DFT results

When Si (Fd-3m) is measured, the volume is 20.02 Å³/atom (diffraction). c-Si was studied in PBE, where its volume equals 20.4 Å³/atom. Within r²SCAN, trigonal Al6Ag3Ni (P-3m1) is found to have a volume of 16.5 Å³/atom. When Ti (P63/mmc) is measured, the volume is 17.66 Å³/atom (diffraction). α-Ti was studied in PET-OMat-S (machine-learned potential), where its volume equals 17.3 Å³/atom. Measurements on Al (Fm-3m) find a volume of 16.41 Å³/atom (diffraction). Within PW91, dhcp Al is found to have a volume of 16.7 Å³/atom. rhombohedral TiVCN (R3m) was studied in MACE-MPA-0 (machine-learned potential), where its volume equals 9.3 Å³/atom. Experiment gives TiMgO3 (R-3) a volume of 10.26 Å³/atom (diffraction). geikielite (TiMgO3) was studied in rigid-ion Morse (force field), where its volume equals 10.6 Å³/atom. Within SevenNet-0+D3(BJ) (machine-learned potential), rhombohedral Ga5P2As3 (R3m) is found to have a volume of 21.7 Å³/atom. Within PBEsol, monoclinic Al2GaIn2P5 (Cm) is found to have a volume of 22.2 Å³/atom. In the lab, LiGaSi (F-43m) shows a volume of 18.83 Å³/atom (diffraction). Within vdW-DF-C09, LiGaSi (F-43m) is found to have a volume of 16.8 Å³/atom. orthorhombic LiPtBa2As2 (Amm2) was studied in PBEsol, where its volume equals 25.4 Å³/atom. As measured, Zr3N4 (I-43d) has a volume of 10.94 Å³/atom (diffraction). Zr3N4 (Fd-3m) was studied in PBEsol, where its volume equals 13.4 Å³/atom. Within PBEsol+U, orthorhombic Ti2PbBaO6 (Amm2) (remark: doubtful) is found to have a volume of 12.6 Å³/atom. Within TPSS, tetragonal AlGaSb2 (P-4m2) is found to have a volume of 29.7 Å³/atom. Within PBE, tetragonal ZnMgO2 (P-4m2) is found to have a volume of 12.3 Å³/atom. In the lab, Ag3LiO2 (Ibam) shows a volume of 14.10 Å³/atom (diffraction). Within MACE-MPA-0 (machine-learned potential), rhombohedral Ag3LiO2 (R-3m) is found to have a volume of 17.2 Å³/atom. monoclinic Al2Ga5InP6Sb2 (Pm) was studied in PBEsol, where its volume equals 22.8 Å³/atom. LaYSc2O6 (Cm) was studied in LDA, where its volume equals 12.7 Å³/atom. tetragonal MgSr2N2 (I4/mmm) was studied in PBEsol (remark: doubtful: it relaxed to a cell whose proportions differ from the given one's by over 8%), where its volume equals 19.7 Å³/atom. Within PBEsol, monoclinic GaIn4As5 (Cm) is found to have a volume of 27.2 Å³/atom. Ga2Al2As3Sb (R3m) was studied in PBEsol, where its volume equals 24.3 Å³/atom. monoclinic AlGaInPAs2 (Cc) was studied in PET-MAD-S 1.6 (machine-learned potential), where its volume equals 23.7 Å³/atom. In the lab, CdTe (F-43m) shows a volume of 34.01 Å³/atom (diffraction). wurtzite CdTe (P63mc) was studied in MACE-MPA-0 (machine-learned potential), where its volume equals 36.9 Å³/atom. SnSi3 (Cm) was studied in PBE, where its volume equals 24.0 Å³/atom. monoclinic AlGaAsN (Cm) was studied in PET-OMAD-S (machine-learned potential), where its volume equals 15.7 Å³/atom.